DFT results

| compound | symmetry | system | functional | remark | result | measured |
|---|---|---|---|---|---|---|
| BiAlB2O6 | C2 | +2.25% shear strain between [100] and [010] | PBE0@PBE | - | calculated smallest valence-to-conduction band gap at the same k-point 6.694 eV | - |
| C22H18B2 | P21/c | at 4 GPa | HSE06+D3 | - | calculated smallest valence-to-conduction band gap at the same k-point 2.784 eV; orientationally averaged effective hole mass (harmonic average) 2.161 m₀ | - |
| V2CaO6 | No. 12 | -2.4% equibiaxial strain in (001) | DFT (PBEsol) | - | calculated smallest valence-to-conduction band gap at the same k-point 2.880 eV | - |
| CdPbSTe | No. 160 | under biaxial strain of +3% in the (0001) plane, other dimensions fixed | hybrid DFT (HSE06) | - | calculated smallest valence-to-conduction band gap at the same k-point 1.158 eV; strain energy per atom 17.28 meV/atom; avg. in-plane stress (+ = tension) 3.318 GPa | - |
| Hg3SnS4 | No. 215 | -1% equibiaxial strain in (001) | DFT (r2SCAN) | - | calculated smallest valence-to-conduction band gap at the same k-point 1.150 eV | - |
| orthorhombic tridymite (SiO2) | No. 20 | - | DSH | - | calculated smallest valence-to-conduction band gap at the same k-point 10.64 eV | SiO2 (P42/mnm): optical gap = 8.75 eV (single crystal, 290 K, optical absorption threshold) |
| GaInSSe | No. 186 | - | PBE0 | - | calculated smallest valence-to-conduction band gap at the same k-point 2.183 eV | - |
| MoS3 | Pnma | +2.4% biaxial strain in the (001) plane, other dimensions held | non-SCC DFTB+LJ (tight binding) | - | calculated smallest valence-to-conduction band gap at the same k-point 4.135 eV | - |
| MgPbSe2 | No. 59 | - | DFT (LDA) | - | calculated smallest valence-to-conduction band gap at the same k-point 1.214 eV | - |
| Rb2InGaAs2O | Cm | - | WC | - | calculated smallest valence-to-conduction band gap at the same k-point 0.857 eV | - |
| TlNa2PTe4 | No. 121 | - | optPBE-vdW | - | calculated smallest valence-to-conduction band gap at the same k-point 0.575 eV | - |
| Cd2Mg2CsAs3 | No. 47 | lattice fixed to that of CsMg2Zn2As3 | hybrid DFT (HSE06) | - | calculated smallest valence-to-conduction band gap at the same k-point 1.141 eV | - |
| NbTaAsO7F | No. 38 | - | DFT (r2SCAN) | - | calculated smallest valence-to-conduction band gap at the same k-point 0.920 eV | - |
| CdGeTeO6 | No. 149 | - | DFT (LDA) | - | calculated smallest valence-to-conduction band gap at the same k-point 2.555 eV | - |
| Cs5AuO2Se | P4/mmm | - | hybrid DFT (HSE06) | - | calculated smallest valence-to-conduction band gap at the same k-point 2.322 eV; median optical excitation energy 7.505 eV | - |
| C10H4Cl2N2S | No. 2 | - | PBEsol+D3(BJ) | - | calculated smallest valence-to-conduction band gap at the same k-point 1.627 eV | - |
| Ga2In4Se5S | No. 156 | at 2 gigapascals | r2SCAN+D3(BJ) | - | calculated smallest valence-to-conduction band gap at the same k-point 0.879 eV | - |
| NaKCsP | No. 164 | - | hybrid DFT (HSE06) | - | calculated smallest valence-to-conduction band gap at the same k-point 1.110 eV | - |
| Bi2Te3 | No. 164 | -2% equibiaxial strain in (0001) | rev-vdW-DF2 | - | calculated smallest valence-to-conduction band gap at the same k-point 0.669 eV | unstrained Bi2Te3 (R-3m): smallest direct gap = 0.18 eV |
| WMo2Se4Te2 | P3m1 | +3.6% uniaxial strain along [11-20], other dimensions held | r2SCAN+D3(BJ) | - | calculated smallest valence-to-conduction band gap at the same k-point 0.483 eV | - |
| Pb2GeF8 | C2/m | - | hybrid DFT (HSE06) | - | calculated smallest valence-to-conduction band gap at the same k-point 6.181 eV | - |
| GeI2 | No. 186 | - | DSH | - | calculated smallest valence-to-conduction band gap at the same k-point 2.811 eV | GeI2 (P-3m1): band gap = 2.59 eV (optical measurement) |
| BaPtO3 | P6322 | - | evGW0@r2SCAN | - | calculated smallest valence-to-conduction band gap at the same k-point 4.423 eV | - |
| AlInCl6 | No. 5 | +1% uniaxial strain parallel to [100] | EV93 | - | calculated smallest valence-to-conduction band gap at the same k-point 4.457 eV | - |
| KPF6 | No. 148 | +3.6% shear deformation between [0001] and [11-20] | DFT (r2SCAN) | doubtful: the cell may not be fully relaxed | calculated smallest valence-to-conduction band gap at the same k-point 8.584 eV | - |
| RbSc5Te8 | C2/m | +2% uniaxial strain along [100], other dimensions held | DFT (r2SCAN) | - | calculated smallest valence-to-conduction band gap at the same k-point 0.865 eV | - |
| YTeS | No. 8 | lattice fixed to that of YSeS | hybrid DFT (HSE06) | - | calculated smallest valence-to-conduction band gap at the same k-point 2.097 eV | - |
| Th4N2Sb2SO | No. 21 | lattice fixed to that of Th4N2Bi2SO | LAK | - | calculated smallest valence-to-conduction band gap at the same k-point 0.709 eV | - |
| PbTlGeO3F | No. 187 | at 5 gigapascals | SCAN0 | - | calculated smallest valence-to-conduction band gap at the same k-point 4.783 eV | - |
| Cu2Bi2HfO4SeS | Cmcm | - | hybrid DFT (HSE06) | - | calculated smallest valence-to-conduction band gap at the same k-point 1.718 eV | - |
| SnTi2Se6 | No. 12 | - | hybrid DFT (HSE06) | - | calculated smallest valence-to-conduction band gap at the same k-point 0.828 eV | - |
| Pb5S4Se | I4/m | - | hybrid DFT (HSE06) | - | calculated smallest valence-to-conduction band gap at the same k-point 0.709 eV | - |